PtZrSi₄ (Amm2), at 6 gigapascals / PET-MAD-S 1.6 (machine-learned potential) (remark: doubtful: it relaxed to a cell whose proportions differ from the given one's by over 8%) / mean atomic volume: 14.7 A^3/atom
Al2Ga2PAs3 (R3m) / GGA-PBEsol (remark: doubtful) / conduction-band effective mass: 0.08 m₀
fcc Cu / r²SCAN / density of states within about 0.2 eV of the Fermi energy: 0.276 states/eV per atom / average Fermi velocity: 11.80 10⁵ m/s
LaRu4P12 (Im-3), -1% uniaxial strain along [001] / PET-MAD-S 1.6 (machine-learned potential) / energy relative to the unstrained structure: 1.232 meV per atom / tension-positive uniaxial stress: -2.570 GPa
1T-TiSe₂ / LDA / mean atomic volume: 19.8 A^3/atom; vs observed: volume = 21.80 Å³/atom (diffraction)
ZrSSe, freestanding sheet / GGA-PBEsol (remark: doubtful) / E_vac − E_VBM: 5.75 eV
InSc₃N₄ (Cmmm), uniaxially strained by -2% along [001] / LDA / conduction-band effective mass: 0.27 m₀
Ta₂ZrCaO₈ (C2) / GGA-PBEsol / hole effective mass (harmonic mean over directions): 1.892 m₀
WC-type TaAs, (0001) in-plane biaxial strain of +3% / LDA / density of states within about 0.2 eV of the Fermi energy: 0.169 states/eV per atom / average Fermi velocity: 3.866 10⁵ m/s / energy relative to the unstrained structure: 22.80 meV per atom / mean biaxial stress (tension positive): 7.173 GPa
B20-type MnGe, using the RuGe cell parameters / r²SCAN (remark: doubtful) / density of states within about 0.2 eV of the Fermi energy: 0.524 states/eV per atom / spin polarisation near the Fermi level: -17.07 %
AlSc₃N₄ (R3̄m), uniaxially strained by -0.5% along [112̄0] / GGA-PBE (remark: doubtful: the gap is so narrow that the bands may be inverted) / conduction-band effective mass: 0.28 m₀
wurtzite AlSb (P6₃mc) / GGA-PBEsol (remark: doubtful) / static ε_r: 13.0; vs observed: AlSb (zincblende, F-43m): static permittivity = 11
MgCdSe2 (P3m1), P3m1 order with 38% unlike pairs / GGA-PBEsol (remark: doubtful: it includes the strain energy of another functional's geometry) / E − E(P63mc ordering): 1.777 meV per atom
Ru2CoNiAl4 (R-3m) / SevenNet-0 (machine-learned potential) / lowest ω_opt(Γ) (< 0 if imaginary): 100.3 cm-1
GaSc₃N₄ (Cmmm) / GGA-PBE / crystal density: 4.867 g/cc / nearest-neighbor distance averaged over all atoms: 2.204 Å / unit-cell edge length a: 6.243 Å / lattice parameter b: 9.042 Å / unit-cell parameter c: 3.151 Å / mean bond length between the Ga site and its 6 nearest neighbours: 2.222 Å
ZnMgF₄ (Cmmm) / PBEsol+D3(BJ) / mean atomic volume: 11.1 A^3/atom
LiScO2 (P63/mmc) / vdW-DF-C09 / hole effective mass (harmonic mean over directions): 1.127 m₀
OsMnTi₂ (Fm3̄m), at 1.5 gigapascals / revPBE / density of states within about 0.2 eV of the Fermi energy: 0.652 states/eV per atom / average Fermi velocity: 4.295 10⁵ m/s / spin polarisation near the Fermi level: -31.02 % / maximum site-projected spin moment: 0.694 μ_B
vacancy-ordered double perovskite SnCs₂I₆, uniaxially strained by -2% along [111] / GGA-PBE (remark: without LO-TO splitting) / maximum zone-center phonon frequency (no LO-TO splitting): 151 cm-1
VNb₄Ta₃C₄ (P3m1) / MACE-MPA-0 (machine-learned potential) / E_form: -0.56 eV per atom
CoSi₂ (Fm3̄m), using the RuSi₂ cell parameters / GGA-PBE / density of states within about 0.2 eV of the Fermi energy: 0.508 states/eV per atom / average Fermi velocity: 5.656 10⁵ m/s / maximum site-projected spin moment: 0.000 μ_B
CdI2-type CoBr₂, using the FeBr₂ cell parameters / rev-vdW-DF2 (remark: doubtful: the gap is so narrow that the bands may be crossed or inverted) / theoretical band gap: 0.02 eV; vs observed: CoBr2 (P-3m1): band gap = 3.0 eV (film, 1 layer, scanning tunnelling spectroscopy)
Ga₃B₂N₅ (I4̄m2) / PET-OMat-S (machine-learned potential) / mean atomic volume: 9.2 A^3/atom
GaNaI₄, freestanding sheet, using the NaAlI₄ cell parameters / RPBE / electron affinity χ: 5.01 eV